PET-MAD-S 1.6 (machine-learned potential) predicts that SrTe2 [C2/c] has a directionally averaged lattice thermal conductivity κL at 300 K of 1.115 W/m-K and an orientation-averaged phonon thermal conductivity at 300 K for isotopically pure material of 1.119 W/m-K.
GGA-PBEsol predicts that K2LaYTe4 [P2/m] has an average volume per atom of 36.0 A^3/atom.
MACE-MPA-0+D3(BJ) (machine-learned potential) gives SrCa2TeO6 [R-3] a K0 of 106 GPa.
r²SCAN gives V4FeW3 [Im-3m] (+3.6% shear deformation between [110] and [001]) a density of states N(E) averaged over approximately EF ± 0.2 eV of 0.471 states/eV per atom, an E_strain of 4.334 meV/atom and a shear stress τ of 3.012 GPa.
GGA-PBEsol gives Al3B2As5 [R3m] (remark: without LO-TO splitting) a highest-frequency Γ mode without LO–TO splitting of 654 cm⁻¹.
r2SCAN+SOC gives D03 Fe3Si (ε_[110] = -3.6%, uniaxial) a density of states N(E) averaged over approximately EF ± 0.2 eV of 0.686 states/eV per atom, a largest local spin magnetic moment μ_spin of 2.618 μ_B and a highest atom-resolved orbital moment mL in absolute value of 0.050 μ_B. Experiment gives unstrained Fe3Si (DO3 ordered, Fm-3m) an ordered moment of 1.35 μB (for Fe, polarized neutron diffraction).
rVV10 predicts that WMo2O8 [P-3m1] (under biaxial strain of +3% in the (0001) plane) has a lowest q = 0 optical phonon frequency ν_opt (minus sign if imaginary) of 71.11 cm⁻¹.
DFT-LDA predicts that NbW3 [P4/mmm] has a density of states N(E) averaged over approximately EF ± 0.4 eV of 0.403 states/eV per atom.